{"formula": "Sc2PbSnO6", "sg": "R3", "xc": "HSE06 hybrid DFT", "theoretical smallest direct gap [eV]": 3.604}
{"formula": "BaHOBr", "sg": "P6_3mc", "xc": "DD-PBE0", "theoretical smallest direct gap [eV]": 7.341}
{"formula": "Sn2ZrS5Se", "sg": "P3m1", "case": "same cell size and shape as TiSn2S5Se", "xc": "HSEsol", "theoretical smallest direct gap [eV]": 1.950}
{"formula": "Ga5P2Sb3", "sg": "I-4m2", "xc": "HSE06 hybrid DFT", "theoretical smallest direct gap [eV]": 0.836, "measured": "GaP0.40Sb0.60 (alloy, zinc blende, F-43m): band gap = 1.04 eV (film, 300 K, spectroscopic ellipsometry)"}
{"formula": "HgP2", "sg": "Pna2_1", "case": "+1.5% strain along [001], no Poisson relaxation", "xc": "DD-PBE0+SOC", "theoretical smallest direct gap [eV]": 1.698}
{"formula": "MgZn2SSe2", "sg": "P3m1", "case": "on the lattice of MgCd2SSe2", "xc": "MVS", "theoretical smallest direct gap [eV]": 2.425}
{"formula": "Zn2HgMgTe4", "sg": "I-42m", "xc": "r2SCAN meta-GGA", "theoretical smallest direct gap [eV]": 1.421}
{"formula": "Cu2O", "sg": "Pn-3m", "case": "+4.5% shear strain between [110] and [001]", "xc": "DD-r2SCANH", "theoretical smallest direct gap [eV]": 1.751, "measured": "unstrained Cu2O (Pn-3m): band gap = 2.02 eV"}